DFT results

Calculations on Ca3Zr3Sn2C2 (P-4m2) (+1% biaxial strain in the (100) plane) with DFT-PBEsol yield a volume of 20.9 Å³ per atom.
Experimentally, MnS (F-43m) has a volume of 21.95 Å³/atom (diffraction). Calculations on manganese monosulfide (P6_3/mmc) with DFT-PBE yield a volume of 16.2 Å³ per atom.
Calculations on CaFeF4 (I4/mcm) (+1.2% biaxial strain in the (001) plane) with DFT-PBEsol yield a volume of 12.8 Å³ per atom.
With DFT-PBE, we obtain for Mn2PBr (R-3m) a volume of 18.8 Å³ per atom.
Calculations on tricalcium diphosphide (P-3m1) (-2% uniaxial strain along [11-20]) with DFT-PBEsol yield a volume of 25.5 Å³ per atom.
In the lab, unstrained Si (Ia-3) shows a volume of 18.26 Å³/atom (diffraction). Calculations on elemental silicon (Ia-3) (+2% biaxial strain in the (001) plane) with PET-OMAD-S (machine-learned potential) yield a volume of 18.4 Å³ per atom.
Calculations on half-Heusler titanium cobalt antimonide (-1.2% uniaxial strain along [110]) with DFT (LDA) yield a volume of 16.0 Å³ per atom.
With PET-OMAD-S+D3(BJ) (machine-learned potential), we obtain for ordered AlP0.75As0.25 (R3m) (+1% uniaxial strain along [11-20]) a volume of 20.6 Å³ per atom.